First-principles data

r²SCAN gives Rb$_{2}$K$_{12}$Se$_{7}$ (#148) a volume of 39 Å³ per atom.
r²SCAN gives gadolinium stannate (#227) a volume of 13 Å³ per atom.
r2SCAN+rVV10 gives half-Heusler zirconium nickel stannide (#216) a volume of 19 Å³ per atom. Experimentally, it has a volume of 19.04 Å³/atom (diffraction).
PBE0 predicts that thortveitite-type scandium pyrosilicate has a volume of 11 Å³ per atom. As measured, it has a volume of 11.47 Å³/atom (diffraction).